In the lab, unstrained PtS (P42/mmc) shows a band gap of 1.4 eV (powder, diffuse reflectance). DFT-LDA predicts that tetragonal PtS (-1.5% [100] uniaxial strain) has a calculated lowest direct band-gap energy E_dir of 0.318 eV. In experiments on SrO (NaCl structure, Fm-3m), the smallest direct gap is 5.79 eV (2 K, at X). GW (G₀W₀@r2SCAN) gives strontium oxide (SrO) in P6₃/mmc (starting from the P63/mmc structure) a calculated lowest direct band-gap energy E_dir of 4.179 eV. HSE06 hybrid DFT gives Ca₃SbBr₃ in Pm-3m a calculated lowest direct band-gap energy E_dir of 2.497 eV. HSEsol gives mercury zinc selenide (Hg₂ZnSe₃) in P3m1 (at 8 GPa) a calculated lowest direct band-gap energy E_dir of 0.532 eV. As measured, Kr (Fm-3m) at ambient pressure has a band gap of 11.59 eV. r2SCAN+D3(BJ) gives Kr in Pm-3n (at 1.5 GPa) a calculated lowest direct band-gap energy E_dir of 7.774 eV. HSE06 hybrid DFT predicts that PbSi3O8 in P2/m has a calculated lowest direct band-gap energy E_dir of 2.921 eV. vdW-DF predicts that CdTlAs₃O₆ in R3 has a calculated lowest direct band-gap energy E_dir of 2.622 eV. WC predicts that AlB₂P₂Sb in P3m1 has a calculated lowest direct band-gap energy E_dir of 0.582 eV.